formula & symmetry & case & method & remark & B0 [GPa] & experiment \\
\hline
wurtzite AlSb & #186 & - & r²SCAN & - & 56 & AlSb (zincblende, F-43m): bulk modulus = 58.2 GPa \\
WMoO6 & #4 & - & PET-MAD-S 1.6 (machine-learned potential) & - & 69 & - \\
PtIrNi2Si4 & #6 & - & PET-OMat-S (machine-learned potential) & - & 178 & - \\
Li4BaSe2I2 & #123 & - & PBE+D3 & - & 23 & - \\
LiHg & Pm-3m & on the lattice of LiMg & PBEsol & - & 19 & - \\
B1 LiCl & - & - & PBE+D3 & - & 34 & bulk modulus = 29.8 GPa (rocksalt, 293 K) \\
MoNiGe4 & #166 & - & PET-OMat-S (machine-learned potential) & - & 114 & - \\
HfTi2C3 & P-3m1 & - & MACE-MPA-0 (machine-learned potential) & - & 253 & - \\
Ag5Cl3I2 & #71 & - & GFN1-xTB (tight binding) & - & 57 & - \\
EuPbS2 & #166 & - & SevenNet-0 (machine-learned potential) & - & 49 & - \\
CuAu2AgSn4 & #10 & - & SevenNet-l3i5 (machine-learned potential) & - & 67 & - \\
CuGaO2 & P3m1 & - & SevenNet-l3i5 (machine-learned potential) & - & 114 & CuGaO2 (delafossite, R-3m): bulk modulus = 202 GPa (powder) \\
BaSrZrSnO6 & P42/m & - & rigid-ion Morse (force field) & doubtful & 166 & - \\
BaAlSn & #187 & on the lattice of BaAlGe & PET-MAD-S 1.6 (machine-learned potential) & - & 72 & - \\
MnH2O2 & P-3m1 & on the lattice of MgH2O2 & r2SCAN+rVV10 & - & 104 & MnH2O2 (CdI2-type layered hydroxide, P-3m1): bulk modulus = 37 GPa (high-pressure powder XRD) \\
Sc4InN5 & #12 & - & SevenNet-l3i5+D3(BJ) (machine-learned potential) & - & 203 & - \\
TiNiAl2 & #225 & - & PET-OMat-S (machine-learned potential) & - & 115 & - \\
SnHfSi2O8 & Cmmm & - & r²SCAN & - & 262 & - \\
HfNbN2 & P-6m2 & - & PBE & - & 271 & - \\
NbMoCN & #156 & - & MACE-MPA-0 (machine-learned potential) & - & 330 & - \\
BaSr2Zr3O9 & #164 & - & rigid-ion Morse (force field) & - & 181 & - \\
cinnabar CdTe & - & on the lattice of HgTe & optB88-vdW & - & 29 & unstrained CdTe (zincblende, F-43m): bulk modulus = 42.4 GPa \\
Cu2InScO4 & #164 & on the lattice of Cu2InAlO4 & SevenNet-l3i5 (machine-learned potential) & - & 199 & - \\
KCdCl3 & #221 & - & PBEsol+D3 & - & 42 & - \\
ZrPbSi2O8 & Pmmm & - & SevenNet-l3i5 (machine-learned potential) & - & 176 & - \\
Ga6AsN5 & #157 & - & GFN1-xTB (tight binding) & - & 85 & - \\
FeF2 & P42/mnm & - & PBEsol & - & 110 & bulk modulus = 100 GPa \\
GaIn3N4 & #215 & - & PBEsol+D3(BJ) & - & 154 & - \\
Hf2ZrTiN4 & Cm & - & PET-OMAD-S (machine-learned potential) & - & 239 & - \\
Ge5SiN8 & #166 & - & MACE-MPA-0 (machine-learned potential) & - & 206 & - \\
ε-CoSi & - & - & PBEsol & - & 242 & bulk modulus = 207 GPa \\
HfTi5C3N3 & #8 & - & PET-MAD-S 1.6 (machine-learned potential) & - & 259 & - \\